TPSS predicts that beta-mercury sulfide (F-43m) (remark: without LO-TO splitting) has a highest zone-center phonon of 152 cm-1. When HgS (F-43m) is measured, the highest zone-centre phonon is 177 cm⁻¹ (film, optical spectra).
SevenNet-l3i5 (machine-learned potential) gives AlGaInAs3 (Cm) (remark: without LO-TO splitting) a highest zone-center phonon of 326 cm-1.
PBE+D3 predicts that wurtzite InAs (P63mc) (remark: without LO-TO splitting) has a highest zone-center phonon of 208 cm-1. In experiments on InAs (P63mc), the highest zone-centre phonon is 217.2 cm⁻¹ (nanostructure, 78 K, Raman scattering).
PBEsol gives Zn3SSeTe (P3m1) (remark: without LO-TO splitting) a highest zone-center phonon of 322 cm-1.